Crystal & Symmetry & Method & Remark & Formation energy from the elements [eV per atom] & experiment \\
\hline
tetragonal SrTi₂SnO₆ & P4/mmm & GGA-PBE & doubtful: it includes the strain energy of another functional's geometry & -2.66 & - \\
orthorhombic TiTa₂MoAl₈ & Imm2 & PET-OMAD-S (machine-learned potential) & - & -0.27 & - \\
SnPbSi4Ge6 & C222 & GGA-PBE & - & 0.12 & - \\
orthorhombic PtCoSi₂ & Pmc2₁ & PET-OMat-S (machine-learned potential) & - & -0.62 & - \\
monoclinic TaPtSe₄ & C2/c & rev-vdW-DF2 & doubtful: it includes the strain energy of another functional's geometry & -0.50 & - \\
orthorhombic ZrO₂ & Pbcn & SevenNet-l3i5 (machine-learned potential) & - & -3.29 & ZrO2 (baddeleyite, P21/c): formation enthalpy = -1100.6 kJ/mol (298 K) \\
rhombohedral CePbGa₂O₆ & R32 & GGA-PBE & - & -2.02 & - \\
WVSeTe3 & P3m1 & rev-vdW-DF2 & - & -0.28 & - \\
monoclinic InGa₂Al₂As₅ & Cm & LDA & - & -0.37 & - \\
tetragonal Zn₂LaTaN₄ & I4̄m2 & MACE-MPA-0 (machine-learned potential) & - & -0.58 & - \\
monoclinic RuPdNi₂Ge₄ & Pm & r²SCAN & doubtful: it includes the strain energy of another functional's geometry & -0.30 & - \\
trigonal WReS₂Se₂ & P3m1 & TPSS & doubtful: it includes the strain energy of another functional's geometry & -0.39 & - \\
rhombohedral SrAl₂HfO₆ & R32 & SevenNet-l3i5 (machine-learned potential) & - & -3.00 & - \\
vacancy-ordered double perovskite K₂TiCl₆ & Fm3̄m & PET-MAD-S 1.6 (machine-learned potential) & - & -2.10 & formation enthalpy = -1761 kJ/mol (powder, 298.15 K, National Bureau of Standards evaluation of thermochemical measurements) \\
orthorhombic ScMnBO₄ & Pmc2₁ & PBE+U & - & -3.04 & - \\
hexagonal MoTaS₄ & P6̄m2 & r²SCAN & doubtful: it includes the strain energy of another functional's geometry & -1.07 & - \\
orthorhombic In₂GaPSb₂ & Imm2 & r2SCAN+rVV10 & doubtful: it includes the strain energy of another functional's geometry & -0.19 & - \\
trigonal AgCu₂Al & P3m1 & SevenNet-l3i5 (machine-learned potential) & - & -0.08 & - \\
orthorhombic WMoFeB₂ & Cmmm & GGA-PBE & doubtful: it includes the strain energy of another functional's geometry & -0.42 & - \\
monoclinic TaNb₃VN₅ & Cm & PET-OMat-S (machine-learned potential) & - & -1.15 & - \\
tetragonal HfZrSi₂O₈ & I4̄m2 & rSCAN & doubtful: it includes the strain energy of another functional's geometry & -3.42 & - \\
monoclinic HfNbTi₂O₈ & Cm & GGA-PBE & doubtful: it includes the strain energy of another functional's geometry & -2.96 & - \\
SnReTe4 & P-6m2 & rev-vdW-DF2 & - & 0.14 & - \\
tetragonal Hf₂ZrTiO₈ & P4̄2m & SevenNet-0 (machine-learned potential) & - & -3.38 & - \\